DFT results

copper zinc gallium telluride (CuZn2GaTe4) (I-42m), (100)-plane biaxial strain: +1.6%; HSE; lowest ω_opt(Γ) (< 0 if imaginary): 58.24 cm-1
S4SeZn5 (Imm2); r2SCAN+rVV10; calculated lowest direct band-gap energy E_dir: 2.326 eV
AsBaMg2P (P3m1); PET-MAD-S 1.6 (machine-learned potential); V/N: 26.1 Å3/atom
RbK5P2 (P3m1), +0.75% biaxial strain in the (0001) plane; Hartree-Fock; lowest ω_opt(Γ) (< 0 if imaginary): 48.29 cm-1
Ga2La2SeTe3 (Pm); HSE; avg. NN distance (Se): 2.542 Å; avg. NN distance (Te): 2.817 Å
cesium thallium chloride (Cs3TlCl4) (I4/mmm); r²SCAN; mean clamped-ion dielectric constant: 2.649; n_∞ (orientational average): 1.628; refractive index difference n_e − n_o: 0.001
magnesium zinc oxide (Mg2ZnO3) (P4/nmm); GGA-PBEsol (remark: without LO-TO splitting); top zone-centre optical mode: 633 cm-1
cadmium zinc selenide (CdZnSe2) (R3m), (0001)-plane biaxial strain: +2%; r²SCAN; strain perpendicular to the (0001) plane: -1.491 %
palladium indium fluoride (PdIn2F6) (Fm-3m); mBJ; harmonic mean of the directional hole effective masses: 2.042 m_0
NbMo4 intermetallic (R-3m), cell parameters taken from VMo4; MGGAC; D(E) averaged from about 0.2 eV below to about 0.2 eV above E_F: 0.474 states/eV per atom
BGa3P4 (P-4m2), (001)-plane biaxial strain: +1.5%; r²SCAN (remark: without LO-TO splitting); top zone-centre optical mode: 634 cm-1
LuInNb2O8 (Cm); HSE (remark: without LO-TO splitting); top zone-centre optical mode: 897 cm-1
Al3AsP2 (C222), at p = 3 GPa; r²SCAN; V/N: 20.6 Å3/atom
Sn2Ge5C (Cmm2); GGA-PBEsol; calculated E_g: 0.00 eV
TaAlCo4 (F-43m); PET-OMat-S (machine-learned potential); lowest ω_opt(Γ) (< 0 if imaginary): 29.10 cm-1
VW (Fd-3m); DFT-LDA; V/N: 14.0 Å3/atom
S2SeZr3 (R32); r2SCAN+D3(BJ)-ATM; V/N: 18.5 Å3/atom
ScTaAg8 intermetallic (P4/m); GGA-PBEsol; elastic stiffness constant C33: 161.0 GPa; elastic stiffness constant C44: 76.68 GPa; Poisson's ratio (Voigt–Reuss–Hill average): 0.335; longitudinal wave velocity of the polycrystalline aggregate: 4.256 km s⁻¹; v_t (polycrystal): 2.123 km s⁻¹; Debye temperature from elastic constants: 276.4 K
ZnSnSb2 (I-42d), -3% uniaxial strain along [110], other dimensions held; r²SCAN; lowest ω_opt(Γ) (< 0 if imaginary): 45.26 cm-1
Pd5Al3 (Cmmm); GGA-PBEsol; Debye temperature from elastic constants: 387.6 K
BaCl3S3Sr2Tl3 (Cm), (001)-plane biaxial strain: +2%; HSE; calculated E_g: 3.31 eV
PtNiCu2Al4 intermetallic (Pmmm); WC; D(E) averaged from about 0.2 eV below to about 0.2 eV above E_F: 0.233 states/eV per atom
Mg2PdPtSi4Sr2 (C222); PET-OMat-S (machine-learned potential); V/N: 19.8 Å3/atom
cadmoselite (CdSe), (10-10)-plane biaxial strain: -1%; PET-OMat-S (machine-learned potential); V/N: 29.6 Å3/atom [experiment: unstrained CdSe (P63mc): volume 28.05 Å³/atom (diffraction)]
Ta3W2Ni intermetallic (P4/mmm); SevenNet-l3i5 (machine-learned potential); lowest ω_opt(Γ) (< 0 if imaginary): 67.63 cm-1
cadmium bromide (CdBr2) (R-3m); DFT-LDA; calculated E_g: 2.82 eV
SrPd2In intermetallic (P6_3/mmc), under uniaxial strain of -1% in the [11-20] direction; r²SCAN; V/N: 23.7 Å3/atom
Ca2F2Fe2OS2 (I4/mmm); HSE; V/N: 15.2 Å3/atom
Pb2C (I-4m2); DFT-LDA; V/N: 22.9 Å3/atom
Ta2Nb2Pt intermetallic (Cm), under uniaxial strain of +3.6% in the [010] direction; r²SCAN; maximum distance from Pt to its first-shell neighbors: 3.523 Å; avg. transverse strain ε_T: -1.269 %
Na2InGaH4 (Amm2), +0.8% uniaxial strain along [001]; SOGGA11 (remark: doubtful); n_∞ (orientational average): 2.790
As2In3S (P-3m1); SevenNet-l3i5 (machine-learned potential); E_form: -0.20 eV atom⁻¹